Simulation summary

| Compound | Symmetry | Case | Method | Average volume per atom [A^3/atom] | expt. |
|---|---|---|---|---|---|
| hexagonal close-packed Zr | - | at 4 GPa | PET-OMAD-S (machine-learned potential) | 22 | Zr (P63/mmc) at ambient pressure: volume 23.28 Å³/atom (diffraction) |
| BiGaSe2Te | R3m | - | PBE+D3(BJ) | 27 | - |